At the HSE level, TiHfBi2O7 (Imma, no. 74) shows an atomic volume of 13.1 Å³/atom.
At the r²SCAN level, HgS2 (Pnnm, no. 58) shows an atomic volume of 25.5 Å³/atom.
According to r²SCAN+rVV10, SbAsTe3 (R3m) has an atomic volume of 30.5 Å³/atom.
According to r²SCAN+rVV10, CdAg2SiTe4 (I-42m, no. 121) has an atomic volume of 31.0 Å³/atom.
According to r²SCAN, barium thorate (R-3c, no. 167) has an atomic volume of 18.4 Å³/atom. Experimentally, BaThO3 (Pm-3m) has a volume of 17.98 Å³/atom (diffraction).
According to r²SCAN, ordered ScTa0.1Nb0.9O4 (C2, no. 5) has an atomic volume of 11.9 Å³/atom.
At the r²SCAN+rVV10 level, B1 lead telluride shows an atomic volume of 34.3 Å³/atom. Measurements on it find a volume of 33.60 Å³/atom (diffraction).
At the r²SCAN+rVV10 level, CsRbInSb2 (Pnma) shows an atomic volume of 42.1 Å³/atom.
At the r²SCAN level, Ba3K5O3 (P4/nmm, no. 129) shows an atomic volume of 47.3 Å³/atom.
According to r²SCAN+rVV10, TaInTl2Se4 (I-42m, no. 121) has an atomic volume of 30.1 Å³/atom.
At the r²SCAN level, W2GdO6N (Pa-3, no. 205) shows an atomic volume of 22.2 Å³/atom.
At the r²SCAN+U level, V4Hf3O16 (P-1, no. 2) shows an atomic volume of 14.4 Å³/atom.